Crystal	Symmetry	Theory	Remark	Volume [Å³ per atom]	observed
Cs2AgInBr5Cl	I4mm	GGA-PBEsol	-	32	-
CdAlGaS4	C2	SevenNet-0 (machine-learned potential)	-	24	-
Li₂Ca₂PAs	Pmm2	GGA-PBE	-	21	-
Rb₅Sr₂Bi₃	I4/mmm	GGA-PBEsol	-	46	-
NaLiCu₂TiSe₄	P4̄2m	GGA-PBE	-	24	-
TiTaO₄	Cmmm	RPBE	-	12	-
AlBN₂	P4̄m2	MACE-MPA-0 (machine-learned potential)	-	8	-
Ba₃NBi	Pm3̄m	PET-OMAD-S (machine-learned potential)	-	33	-
Ruddlesden–Popper LiLaTiO₄	-	PET-OMAD-S (machine-learned potential)	doubtful: it relaxed to a cell whose proportions differ from the given one's by over 8%	12	volume 12.28 Å³/atom (diffraction)
Mg3CdF8	Pm-3m	CHGNet 0.3.0 (machine-learned potential)	-	11	-
Mo	Im-3m	EAM (force field)	-	16	volume 15.59 Å³/atom (diffraction)
Fe₂Co₂Ni	Imm2	GGA-PBE	-	11	-
Cd₄SeTe₃	Pm	Stillinger-Weber (force field)	-	32	-
PdNiGe₂	P2₁/m	PET-OMat-S (machine-learned potential)	-	15	-
Pd₃Pt₅Ge₄Si₄	Cm	PET-OMAD-S (machine-learned potential)	-	15	-
orthorhombic NaTaO3	Pnma	GGA-PBEsol	-	12	volume 11.74 Å³/atom (diffraction)
Co2IrPtNi4Si8	Pm	GFN1-xTB (tight binding)	doubtful: it relaxed to a cell whose proportions differ from the given one's by over 8%	14	-
Cd₆S₃Te₂Se	P31m	PET-OMat-S (machine-learned potential)	-	30	-
GaInO₃	R32	r²SCAN	-	11	GaInO3 (P63/mmc): volume 11.42 Å³/atom (diffraction)
zincblende GaAs	F4̄3m	revPBE	-	24	volume 22.59 Å³/atom (diffraction)
Sb₂Te₃	Immm	GGA-PBEsol	-	31	Sb2Te3 (R-3m): volume 31.97 Å³/atom (302 K, diffraction)
Yb2SO	P4/mmm	GGA-PBE	doubtful	18	-
Pt2Al3	P-3m1	r2SCAN+D3(BJ)-ATM	-	16	-
Ga₃Al₂P₅	Cm	LDA	-	20	-